Computed values

Within DFT-HSE06, Cu2GeSe3 (Cmc2_1) (remark: doubtful: it includes the strain energy of another functional's geometry) is found to have a formation energy per atom of -0.34 eV per atom. Experimentally, Cu2GeSe3 (Cc) has a formation enthalpy of -173.9 kJ/mol (powder, 298 K, EMF with a solid Cu+ electrolyte).
Sc2InAl2N5 (R-3m) was studied in DFT-r2SCAN, where its volume equals 10.4 A^3/atom.
Within DFT-r2SCAN, HfIn5Pt4 (C2/m) is found to have a formation energy per atom of -0.68 eV per atom.
NaLi3Cl3Br (Pm-3m) was studied in DFT-PBEsol, where its bulk modulus B equals 31 GPa.
Within DFT-PBEsol, Rb2SnBrCl3I2 (Fmm2) (remark: doubtful) is found to have a mean clamped-ion dielectric constant of 3.642 and a direction-averaged n(0) of 1.909.
Within DFT-r2SCAN, InPbTe (R-3m) (remark: doubtful: it includes the strain energy of another functional's geometry) is found to have a formation energy per atom of -0.20 eV per atom.
Within DFT-r2SCAN, CdHg2Zn2Te5 (R3m) is found to have a lattice constant a of 4.502 Å, a c lattice constant of 55.74 Å, a theoretical density of 6.528 g/cm3 and a mean distance to the closest neighbouring atom of 2.739 Å.
Mo3SnS7Te (P3m1) was studied in r²SCAN+D3(BJ), where its lowest ω_opt(Γ) (< 0 if imaginary) equals 16.13 cm^-1.